Simulation summary

- Bi2Sr2Se5 (P-3m1): HSE06+D3 calculated least direct gap 1.13 eV, calculated band gap with spin-orbit coupling 0.43 eV, density 6.47 g/cm³, energy above competing phases 42 meV/atom
- TbNiGe2 (Immm): r²SCAN (remark: 4f moments left out) magnetic moment 0.00 μB/atom
- larnite (Ca2SiO4): r²SCAN density 3.33 g/cm³, energy above competing phases 14 meV/atom, cohesive energy 6.20 eV/atom [lab value: density 3.31 g/cm³ (β (larnite), X-ray density)]
- MgSO4 (Cmcm): r²SCAN formation energy -2.12 eV/atom [lab value: formation enthalpy -1284.9 kJ/mol (298 K)]
- YFe (R-3m), (0001) surface: r2SCAN+rVV10 surface energy 0.71 J/m2
- GaInCuAgTe4 (I-4): HSE calculated band gap 1.05 eV
- Bi2Eu4O (I4/mmm): r²SCAN formation energy -1.69 eV/atom
- zinc-blende InSb (F-43m): r2SCAN+rVV10 volume 34.7 Å³/atom [lab value: volume 33.98 Å³/atom (diffraction)]
- CdIn2S4 (Fd-3m), (100) surface: HSE06, as a correction to r2SCAN+rVV10 (remark: about 0.3 eV more on a face of like energy) ionisation energy by HSE06 6.75 eV, electron affinity by HSE06 4.45 eV
- Nb5Mo (C2/m): a learned potential, on slabs that it relaxed and DFT didn't mean surface energy of the equilibrium shape, from slabs that a learned potential relaxed and DFT didn't 2.76 J/m², share of the equilibrium shape on its main form of face, from slabs that a learned potential relaxed and DFT didn't 21.6 %, flatness of the equilibrium shape, from slabs that a learned potential relaxed and DFT didn't 1, elongation of the equilibrium shape, from slabs that a learned potential relaxed and DFT didn't 1, sphericity of the equilibrium shape, from slabs that a learned potential relaxed and DFT didn't 0.96
- KZn2BO3Cl2 (R32): the study of doping limits (r2SCAN, against HSE06's band edges) n-type doping limit below the conduction-band bottom 1.01 eV
- TaSb3O7 (C222_1): HSE least vertical distance from the electrons' band to the next, near its edge, in HSE06, up to 5 eV 0.40 eV
- CuBe2GaTe4 (I-42m): HSE magnetic moment 0.00 μB/atom
- HfNb4Sb4 (I4/m), (210) surface: r²SCAN work function 4.63 eV
- Ca2V2O7 (P-1): HSE volume 13.3 Å³/atom
- ZnSO4(301) surface (I-4): r2SCAN+rVV10 surface energy 0.69 J/m2